## tetragonal SrIr2Si2 (space group I4/mmm, No. 139)
r²SCAN results
crystal density: 9.84 g cm⁻³
energy above the convex hull of competing phases: -122 meV/atom
atomisation energy per atom: 6.03 eV/atom
N(EF): 0.24 per eV per atom

## monoclinic KLaPdO3 (space group C2/m, No. 12), temperature: 300
Boltzmann equation in PET-MAD, on a structure that the potential relaxed and DFT didn't results
coherence fraction κC/κL at 300 K (MLIP, BTE): 7 %
relative weight of the four-phonon channel in the scattering of phonons that carry heat, from MLIP-based Boltzmann transport at 300 K: 8 %
MFP below which phonons contribute 50% of κ_lat at 300 K (ML potential, BTE): 27.3 nm

## B2 PdAl
anisotropic Eliashberg theory in PBEsol results
superconducting critical temperature Tc (anisotropic Migdal–Eliashberg): 0.9 K

## orthorhombic Ba2SnS3F2 (space group Pnma, No. 62)
r²SCAN results
V/N: 24.0 Å³ per atom
experiment: volume 23.65 Å³/atom (diffraction)

## triclinic Hg3SnF6 (space group P-1, No. 2)
r²SCAN+rVV10 results
crystal density: 8.13 g cm⁻³
atomisation energy per atom: 3.04 eV/atom

## hexagonal NaBa4Zn2Ga3Bi (space group P-6m2, No. 187)
r²SCAN results
ΔEf: -0.53 eV/atom

## monoclinic KH2ClF6 (space group C2/m, No. 12)
HSE results
magnetization M: 0.00 Bohr magnetons per atom

## In4Ga3Se3 (space group P-3), wavelength: 633, thickness: 10
r²SCAN+rVV10 results
minimum principal-axis plasma energy ħω_p,min: 0.70 eV
middle principal plasma frequency normalised by the highest: 1
633 nm reflectivity: 72 %
quasi-static Q_LSPR (−ε1/ε2) at 633 nm: 0.54
L*: 87
a* value: -6

## monoclinic Sb3S4Cl (space group P21, No. 4)
r²SCAN+rVV10 results
crystal density: 4.30 g cm⁻³
energy above the convex hull of competing phases: 9 meV/atom
atomisation energy per atom: 3.20 eV/atom

## La2CH2 (space group P-3m1)
r²SCAN results
magnetization M: 0.00 Bohr magnetons per atom

## KAgO (space group Cmme)
the Bethe-Salpeter equation (on r²SCAN's bands) results
BSE binding energy of the lowest singlet exciton: 0.472 eV
energy of the lowest singlet exciton relative to the lowest triplet: 195.1 meV

## monoclinic potassium dititanate (K2Ti2O5) (space group C2/m, No. 12)
HSE results
calculated band gap: 5.05 eV

## trigonal SrLa4Ti4O15 (01-13) (space group P321, No. 150)
r²SCAN results
surface energy γ: 1.11 J/m^2

## triclinic Ga3Al2SiSb4 (space group P1, No. 1)
PBEsol, Reuss's bound at 300 K results
bulk modulus in the Reuss approximation at 300 K calculated with the PBEsol functional: 53.5 GPa

## orthorhombic MgAuAl2 (space group Cmcm, No. 63), wavelength: 250, thickness: 10
GGA-PBEsol results
b* value: -3
chroma in the L*a*b* color space: 3
solar absorptivity of a planar surface: 32 %
visible light transmission (VLT) at 10 nm film thickness: 13 %
width of the spectral range with hyperbolic behavior: 0.00 eV
absolute reflectance anisotropy between polarizations at 250 nm: 2 points

## trigonal tungsten semicarbide (W2C) (space group P-31m, No. 162)
r²SCAN results
V/N: 12.5 Å³ per atom